orthorhombic HfZr2GeO8 (Amm2, #38) was studied in PET-OMat-S+D3(BJ) (machine-learned potential), where its average volume per atom equals 11.1 Å³/atom.

Within DFT (PBE), trigonal HfSi2CGe2 (P3m1, #156) (remark: doubtful: the cells may differ in a second way, such as a distortion that only some of them made, so their differences needn't come from the stated change) is found to have an average volume per atom of 16.8 Å³/atom.

hexagonal Ti6AlSiC4 (P-6m2, #187) (-1.5% biaxial strain in the (0001) plane) was studied in MACE-MPA-0 (machine-learned potential), where its average volume per atom equals 12.1 Å³/atom.

Within RPBE, tetragonal MgAlCH (P4/mmm, #123) (+0.75% uniaxial strain along [110]) is found to have an average volume per atom of 10.4 Å³/atom.

Within DFT (PBEsol), Ag3AuIn4N4I4 (C2) (+1.2% uniaxial strain along [010]) is found to have an average volume per atom of 24.0 Å³/atom.

rhombohedral Hg2Cd3S2Se3 (R3m, #160) was studied in Stillinger-Weber (force field), where its average volume per atom equals 26.6 Å³/atom.

trigonal In2NiSn (P3m1, #156) was studied in SevenNet-l3i5 (machine-learned potential), where its average volume per atom equals 22.2 Å³/atom.

Within SevenNet-0 (machine-learned potential), tetragonal La4PbSb2 (I-42d, #122) (+0.8% biaxial strain in the (001) plane) is found to have an average volume per atom of 33.7 Å³/atom.

Within AM05, trigonal InAl5Sb6 (P31m, #157) is found to have an average volume per atom of 30.5 Å³/atom.

Within DFT (LDA), orthorhombic CoWP (Pnma, #62) (at 12 GPa) is found to have an average volume per atom of 11.3 Å³/atom.

orthorhombic ordered Ga0.2Al0.8As (Imm2, #44) was studied in PET-MAD-S 1.6+D3(BJ) (machine-learned potential), where its average volume per atom equals 22.6 Å³/atom.

Within PET-OMat-S (machine-learned potential), rhombohedral Sc2CrFeO6 (R3, #146) is found to have an average volume per atom of 11.1 Å³/atom.

When PtGe (Pnma) is measured, the volume is 16.08 Å³/atom (diffraction). Within DFT (PBEsol), cubic PtGe (F-43m, #216) is found to have an average volume per atom of 21.4 Å³/atom.

rhombohedral YFe3 (R-3m, #166) (-1.6% biaxial strain in the (0001) plane) was studied in SevenNet-l3i5 (machine-learned potential), where its average volume per atom equals 15.1 Å³/atom.

When Au (Fm-3m) is measured, the volume is 16.88 Å³/atom (293 K, diffraction). Within LAK, Au is found to have an average volume per atom of 19.3 Å³/atom.

In the lab, Ta2O5 (Pmmm) at ambient pressure shows a volume of 12.73 Å³/atom (diffraction). Within SevenNet-l3i5 (machine-learned potential), tetragonal Ta2O5 (I4/mmm, #139) (at 1.5 GPa) is found to have an average volume per atom of 19.1 Å³/atom.

Experiment gives Ba2Fe2OS2F2 (I4/mmm) a volume of 18.03 Å³/atom (diffraction). Within PET-OMat-S (machine-learned potential), tetragonal Ba2Fe2OS2F2 (I4/mmm, #139) is found to have an average volume per atom of 19.0 Å³/atom.

monoclinic VMoS4 (C2/m, #12) was studied in DFT (LDA), where its average volume per atom equals 16.1 Å³/atom.

TiYTa2O8 (C2) was studied in DFT (r2SCAN), where its average volume per atom equals 11.4 Å³/atom.

Within rigid-ion Morse (force field), GeSiO4 (C2) (-3% biaxial strain in the (001) plane) is found to have an average volume per atom of 16.4 Å³/atom.

monoclinic Ti3PtSi4 (Pm, #6) was studied in PET-OMAD-S (machine-learned potential), where its average volume per atom equals 14.4 Å³/atom.

Experimentally, unstrained BeO (P42/mnm) has a volume of 6.97 Å³/atom (diffraction). beta-BeO (+2% biaxial strain in the (001) plane) was studied in Tersoff (force field), where its average volume per atom equals 8.2 Å³/atom.

Within DFT (PBEsol), Pb3ZrTi2O9 (P4mm) (-1.5% biaxial strain in the (001) plane) is found to have an average volume per atom of 13.2 Å³/atom.

Within MEAM (force field), orthorhombic Co5Pd (Amm2, #38) (+3% biaxial strain in the (001) plane) is found to have an average volume per atom of 12.3 Å³/atom.